Calculated properties

* Sb2Se2Te (R3m), Si dopant on a Te site, 14.3% Si doping: r2SCAN calculated widest gap near the Fermi level 0.228 eV, calculated gap between filled and empty levels 0.089 eV
* CdB2GeO6 (R-3), Be dopant on a B site, 1 out of 8: HSE06 calculated widest gap near the Fermi level 4.446 eV, calculated gap between filled and empty levels 0.589 eV, net spin moment of the cell 1 μB, largest spin moment on one atom 0.230 μB
* Mg2InVO6 (R3), neutral antisite vanadium on the In sublattice, 40 atoms/cell: r2SCAN calculated widest gap near the Fermi level 1.749 eV, calculated gap between filled and empty levels 0.000 eV
* PtSi3P2 (P1), B dopant on a Si site (site 1 of 6), 5.56% B doping: HSE06 calculated widest gap near the Fermi level 0.885 eV, calculated gap between filled and empty levels 0.000 eV
* ordered Sc0.875Al0.125N (P2/m), neutral Sc vacancy (site 1 of 5), 32 atoms/cell: r2SCAN (remark: doubtful: the moment doesn't fit the electron count, so bands are partly filled on this k-mesh) calculated widest gap near the Fermi level 0.702 eV, calculated gap between filled and empty levels 0.000 eV
* CdI2-type SiS2 (P-3m1), Cu substituting for Si, 1 in 9: r2SCAN+D3(BJ) (remark: doubtful: the moment doesn't fit the electron count, so bands are partly filled on this k-mesh) calculated widest gap near the Fermi level 0.797 eV, calculated gap between filled and empty levels 0.000 eV
* zinc-blende aluminium phosphide: BEEF-vdW calculated widest gap near the Fermi level 1.862 eV, calculated gap between filled and empty levels 1.862 eV; vs experiment: band gap = 2.5 eV (4 K, excitonic edge of the indirect gap)
* ordered AgTe0.5S0.5 (Pc): revPBE0 calculated widest gap near the Fermi level 1.745 eV, calculated gap between filled and empty levels 1.745 eV
* hexalithium uranate (R-3m), F dopant on an O site, 1 out of 24: PBEsol calculated widest gap near the Fermi level 2.215 eV, calculated gap between filled and empty levels 0.000 eV
* CsRbLa2O4 (P-6m2), neutral Rb-on-Cs antisite, 32-atom cell: r2SCAN calculated widest gap near the Fermi level 3.539 eV, calculated gap between filled and empty levels 3.539 eV
* yttrium scandate (Imma), Hf dopant on an Y site, 1 out of 6: r2SCAN-L calculated widest gap near the Fermi level 3.591 eV, calculated gap between filled and empty levels 0.000 eV; vs experiment: YScO3 (amorphous): band gap = 6.0 eV (film)
* silver thioarsenate (Pmn2_1), Ir dopant on an As site, 1 out of 4: PBE0 calculated widest gap near the Fermi level 2.018 eV, calculated gap between filled and empty levels 2.018 eV
* cesium lead tribromide (R-3c), Ga dopant on a Pb site, 1 out of 6: r2SCAN (remark: doubtful: the moment doesn't fit the electron count, so bands are partly filled on this k-mesh) calculated widest gap near the Fermi level 0.901 eV, calculated gap between filled and empty levels 0.000 eV
* InCrBF6 (P1): RS-DDH calculated widest gap near the Fermi level 5.456 eV, calculated gap between filled and empty levels 5.456 eV, largest spin moment on one atom 3.698 μB
* CsGaBiH (P3m1): HSE06 calculated widest gap near the Fermi level 0.263 eV, calculated gap between filled and empty levels 0.263 eV
* CaMg2PBi (P3m1): DD-r2SCANH calculated widest gap near the Fermi level 1.503 eV, calculated gap between filled and empty levels 1.503 eV